Computed values

compound & symmetry & system & method & remark & highest-frequency Γ mode without LO–TO splitting [cm⁻¹] & expt. \\
\hline
MgSnCl6 & R-3 & - & r²SCAN & without LO-TO splitting & 312 & - \\
P & #166 & pressurized to 4 GPa & PBEsol+D3(BJ) & without LO-TO splitting & 537 & P (orthorhombic A17 black phosphorus, Cmce) at ambient pressure: highest zone-centre phonon 467 cm⁻¹ (Raman) \\
Cd$_{2}$HfO$_{4}$ & #12 & - & PET-MAD-S 1.6 (machine-learned potential) & without LO-TO splitting & 686 & - \\
RhPt2Zn & Cmmm & -1.5% biaxial strain in the (001) plane & HSE06 & without LO-TO splitting & 243 & - \\
Al$_{4}$PAsSb$_{2}$ & #38 & - & PET-OMAD-S (machine-learned potential) & without LO-TO splitting & 372 & - \\
In$_{4}$GaAs$_{5}$ & #44 & -3% [100] uniaxial strain, lateral dimensions fixed & PBEsol & without LO-TO splitting & 252 & unstrained In0.8Ga0.2As (alloy, F-43m): highest zone-centre phonon 250 cm⁻¹ (far-infrared reflectivity) \\
FeS & #194 & - & r²SCAN & without LO-TO splitting & 358 & - \\
TlInZnSiTe$_{4}$ & #23 & uniaxially strained by +0.5% along [100] & PBEsol & without LO-TO splitting & 331 & - \\
Ca$_{2}$Rh$_{3}$Zn & #166 & - & PET-MAD-S 1.6 (machine-learned potential) & without LO-TO splitting & 258 & - \\
CaZnGe & #129 & - & r²SCAN & without LO-TO splitting & 206 & - \\
InAlO$_{3}$ & #11 & - & PBEsol & without LO-TO splitting & 779 & - \\
InGa3NAs3 & Pm & +3% biaxial strain in the (010) plane & PBEsol & without LO-TO splitting & 498 & - \\